Simulation summary

Q: What does r2SCAN+D3(BJ)-ATM give for the (1 0 0) surface of CuCsCl₂Br [Cmcm, #63] (14.5-Å-thick slab) (remark: doubtful: it includes the strain energy of another functional's geometry)?
A: The surface formation energy is 0.22 J m-2.

Q: What does rev-vdW-DF2 give for Sn₂SbS₂I₃ [Cmc2₁, #36]?
A: The lattice parameter along the a axis is 4.296 Å, the unit-cell edge length b is 14.39 Å, the lattice parameter c is 16.54 Å, the calculated density is 5.224 g cm⁻³, the average nearest-neighbor distance is 2.782 Å and the average interlayer spacing is 7.193 Å.
When Sn2SbS2I3 (orthorhombic, Cmcm) is measured, the density is 5.44 g/cm³ (calculated from X-ray cell).

Q: What does PBE+D3(BJ) give for Sn₃ZnO₄ [I4mm, #107]?
A: The calculated smallest direct gap is 1.925 eV.

Task: estimate the vdW-DF-cx result for an ultrathin sheet of 2H-WSSe (N = 4 layers) (remark: doubtful).
Answer: workfunction 3.42 eV

Task: estimate the PBE result for the (11-20) surface of GaAlO3 [R3c] (9.8 Å film).
Answer: calculated smallest direct gap 2.282 eV
In the lab, GaAlO3 (alloy, R-3c) shows a band gap of 6.45 eV (film, XPS energy-loss onset).

Task: estimate the HSE06 result for GaInAs₂ [P3m1, #156].
Answer: calculated smallest direct gap 0.449 eV
Experimentally, Ga0.5In0.5As (alloy, F-43m) has a band gap of 0.81 eV.

Q: What does PBE+D4 give for a film with its surfaces parallel to the (110) planes of gallium(III) nitride (roughly 11 Å in thickness, outermost Ga sites occupied by Al)?
A: The conduction band minimum below the vacuum level is 3.76 eV.

Q: What does PBEsol give for a neutral nitrogen monovacancy (site 2 of 6) in Al₂In₃ScN₆ [P3m1, #156] (relative to the pure elements, supercell of 36 atoms)?
A: The formation energy is 2.15 eV.

Task: estimate the vdW-DF-cx result for β-diniobium nitride.
Answer: N(E) within ~0.4 eV of E_F 0.428 states/eV per atom

Task: estimate the PBE result for Ta₂HfC₃ [Immm, #71].
Answer: calculated energy band gap 0.00 eV

Q: What does PBE give for the (1 1 0) surface of chromatite (calcium chromate) (7.8-Å-thick slab) (remark: doubtful)?
A: The average nearest-neighbor distance is 1.772 Å, the height difference between the highest and lowest nuclei in the film is 7.103 Å and the smallest interatomic separation is 1.640 Å.

Task: estimate the SevenNet-0 (machine-learned potential) result for CsKH2F4 [I422].
Answer: formation energy -2.26 eV/atom

Q: What does PBE give for a zinc-for-gallium substitution (site 2 of 3) in Ga₂Zr [Cmmm, #65] (4.17% Zn-doped)?
A: The N(E) within ~0.4 eV of E_F is 0.381 states/eV per atom.

Task: estimate the r2SCAN result for a neutral aluminum monovacancy (site 2 of 2) in Al₂GaAs₃ [P3m1, #156] (relative to the pure elements, supercell of 24 atoms) (remark: doubtful: it includes the strain energy of another functional's geometry).
Answer: formation energy 4.39 eV

Task: estimate the LDA result for an oxygen-for-nitrogen substitution (site 1 of 2) in orthorhombic magnesium silicon nitride [Pna2₁, #33] (1 of 16 replaced).
Answer: lattice parameter along the a axis 5.266 Å, unit-cell edge length b 6.442 Å, lattice parameter c 4.987 Å, average distance from the dopant site to its 2 nearest neighbors 1.804 Å and relative change in mean atomic volume 1.266 %

Task: estimate the PBE result for the (001) surface of In [I4/mmm] (9.2 Å film).
Answer: surface formation energy 0.37 J m-2
As measured, In (I4/mmm) has a mean surface energy of 0.63 J/m² (generally measured just below melting point).

Q: What does AM05 give for thiospinel Ti₂LiS₄ (remark: doubtful)?
A: The net magnetic moment μ is 0.00 μB per atom.

Q: What does PBE+D3(BJ) give for an ultrathin sheet of SnSSe [P2₁/m, #11] (1-layer)?
A: The cleavage energy E_cl is 0.33 J m-2.

Task: estimate the PBE result for the (0001) surface of MoW₃ [R3̄m, #166] (4.6-Å-thick slab) (remark: doubtful).
Answer: N(E) within ~0.2 eV of E_F 0.667 states/eV per atom

Q: What does PBEsol give for Sn₂AuPd₂ [P3m1, #156]?
A: The lattice parameter along the a axis is 4.450 Å, the lattice parameter c is 5.590 Å, the calculated density is 11.21 g cm⁻³, the average nearest-neighbor distance is 2.686 Å and the smallest interatomic separation is 2.611 Å.

Task: estimate the PBEsol result for a neutral Ru vacancy in RuNiAl3 [I4mm] (25-atom cell).
Answer: mean outward relaxation of the nearest neighbours around the defect -0.034 Å and largest displacement of a host atom 0.174 Å

Q: What does PET-OMat-S (machine-learned potential) give for TaSiC₂ [P3m1, #156] (remark: without LO-TO splitting)?
A: The maximum zone-center phonon frequency (no LO-TO splitting) is 702 cm^-1.

Q: What does PET-OMAD-S (machine-learned potential) give for Pb4SSeTe2 [C2/m]?
A: The lowest optical phonon frequency at Γ (imaginary shown as negative) is 41.14 cm^-1.

Q: What does PBEsol give for the (112̄0) surface of GaInP₂ [P3m1, #156] (4.0-Å-thick slab)?
A: The ionization energy is 5.69 eV.